First-principles data

formula & space group & case & theory & remark & result & observed \\
\hline
HfZrCN & R3m, #160 & (112̄0) surface, film 9.7 angstroms in thickness & r2SCAN & - & surface energy σ 3.32 J/m2 & - \\
TiTaNbC₃ & P3m1, #156 & neutral V_Ti, pure-element reservoirs, 24-atom supercell & PBE & - & E_f 6.30 eV & - \\
NbMoS₂Se₂ & P6̄m2, #187 & Cl_S, on 1 of 8 sublattice sites & r2SCAN+D3(BJ) & - & substitution energy E_sub -0.82 eV & - \\
wurtzite BeO & P63mc & (10-10) surface, 4.7 Å film & AM05 & - & electron affinity χ 1.44 eV & BeO (P63mc): electron affinity = 1.5 eV \\
perovskite MgGeO₃ & - & (100) surface, film 5.1 angstroms in thickness & PBEsol & - & average nearest-neighbor distance ⟨dNN⟩ 1.867 angstrom; geometric slab thickness excluding atomic radii 4.470 angstrom; minimum interatomic distance 1.781 angstrom & - \\
BiSbAsPO₁₀ & P1, #1 & - & PBEsol & - & volume per atom 14.0 Å3/atom & - \\
GaAlO₃ & R3c, #161 & - & PBE0@PBE & - & calculated largest energy gap near the Fermi level 6.435 eV; calculated gap between the highest occupied and lowest unoccupied levels 6.435 eV & GaAlO3 (alloy, R-3c): band gap = 6.45 eV (film, XPS energy-loss onset) \\
Ti₂CN & R3̄m, #166 & neutral V_Ti, 28 atoms per supercell & r2SCAN & - & average DOS within approximately ±0.4 eV of the Fermi level 0.196 states/eV per atom & - \\
Ag₉GaSn₂ & P3̄m1, #164 & - & r2SCAN & - & density 9.677 g cm⁻³; average nearest-neighbor distance ⟨dNN⟩ 2.910 angstrom; a 5.932 angstrom; unit-cell edge length c 7.196 angstrom; mean interatomic distance between gallium and its 12 nearest neighbouring atoms 2.932 angstrom; mean interatomic distance between tin and its 12 nearest neighbouring atoms 2.969 angstrom & - \\
MgCd₄ZnSeS₅ & Pm, #6 & - & MACE-MPA-0 (machine-learned potential) & - & bulk modulus K 51 GPa & - \\
ordered Hf₀.₈Ti₀.₂C & R3̄m, #166 & B_C (site 3 of 3), 20% B-doped & LDA & - & average DOS within approximately ±0.4 eV of the Fermi level 0.191 states/eV per atom & - \\
beta-MoGe₂ & - & neutral V_Ge, 27 atoms per supercell & r2SCAN & - & average DOS within approximately ±0.4 eV of the Fermi level 0.416 states/eV per atom & - \\
Au & Fm-3m & Pd substituting for Au, 1 in 27 & PBEsol & doubtful & average DOS within approximately ±0.4 eV of the Fermi level 0.250 states/eV per atom & - \\
BiSbSe₃ & R3m, #160 & two-dimensional crystal, 1-layer slab & r2SCAN+D3(BJ) & doubtful: it includes the strain energy of another functional's geometry & formation energy per atom -0.29 eV per atom & - \\
Sb₂SeSTe & P2/m, #10 & Hg_Sb (next to 2 S, 1 Se and 3 Te), 12.5% Hg-doped & PBE+D3(BJ) & - & a 6.989 angstrom; cell parameter along the b axis 4.037 angstrom; unit-cell edge length c 9.794 angstrom; mean dopant-site bond length (CN = 6) 3.101 angstrom; volumetric strain based on volume per atom -0.955 % & - \\
GaAl₂Sb₃ & P3m1, #156 & (112̄0) surface, film 10.9 angstroms in thickness & PBEsol & - & average nearest-neighbor distance ⟨dNN⟩ 2.644 angstrom; geometric slab thickness excluding atomic radii 9.239 angstrom; minimum interatomic distance 2.617 angstrom & - \\
AgLiCl₂ & R3̄m, #166 & (101̄0) surface, film 6.5 angstroms in thickness & PBEsol & - & valence band maximum below the vacuum level 5.91 eV & - \\
Rb₂Sc₂Bi₂S & I4/mmm, #139 & Sn_Bi, on 1 of 10 sublattice sites & PBE & - & substitution energy E_sub 0.60 eV & - \\
PtAs2 & Pa-3 & Ir substituting for Pt, 1 in 8 & PBEsol & doubtful & substitution energy E_sub 0.46 eV & - \\
LiSrTiH6 & F-43m & Pt substituting for Ti, 1 in 4 & PBE & doubtful: it includes the strain energy of another functional's geometry & substitution energy E_sub -2.39 eV & - \\
rock-salt AgCl & Fm3̄m, #225 & (001) surface, film 16.3 angstroms in thickness & PET-MAD-S 1.6 (machine-learned potential) & - & surface energy σ 0.20 J/m2 & - \\
RbLuSe₂ & R3̄m, #166 & (112̄0) surface, film 8.3 angstroms in thickness & PBE+D3(BJ) & doubtful: the cell isn't fully relaxed & electron affinity χ 2.21 eV & - \\
VWCN & R3m, #160 & (112̄0) surface, film 9.0 angstroms in thickness & PBEsol & - & average DOS within approximately ±0.2 eV of the Fermi level 0.569 states/eV per atom & - \\
Ba₃SrTaNbO₉ & P3m1, #156 & - & PBE & - & ΔH_mix relative to Ba₃SrNb₂O₉ (P3̄m1) and Ba₃SrTa₂O₉ (P3̄m1) -0.449 meV atom⁻¹ & - \\